First-principles data

## Ba$_{2}$Nb$_{2}$O$_{7}$ [#12], at 16 gigapascals
SevenNet-l3i5 (machine-learned potential) results
remark: without LO-TO splitting
top zone-centre optical mode: 829 1/cm

## In7PAs6 [R3m]
r²SCAN results
remark: without LO-TO splitting
top zone-centre optical mode: 316 1/cm

## Ni2P [Fm-3m]
r²SCAN results
remark: without LO-TO splitting
top zone-centre optical mode: 365 1/cm

## Zr3MnO [Pm-3m], -3% uniaxial strain along [110]
HSE results
remark: without LO-TO splitting
top zone-centre optical mode: 544 1/cm

## YVO$_{4}$ [#141]
HISS+SOC results
remark: without LO-TO splitting
top zone-centre optical mode: 970 1/cm
observed: highest zone-centre phonon = 891 cm⁻¹ (powder, FT-Raman)

## GaAl$_{5}$P$_{5}$As [#8], at 2 gigapascals
r²SCAN results
remark: without LO-TO splitting
top zone-centre optical mode: 460 1/cm

## TiTe$_{2}$ [#166]
HSE06+D3(BJ) results
remark: without LO-TO splitting
top zone-centre optical mode: 304 1/cm

## NbFePtPd [I-4m2]
GGA-PBEsol results
remark: without LO-TO splitting
top zone-centre optical mode: 195 1/cm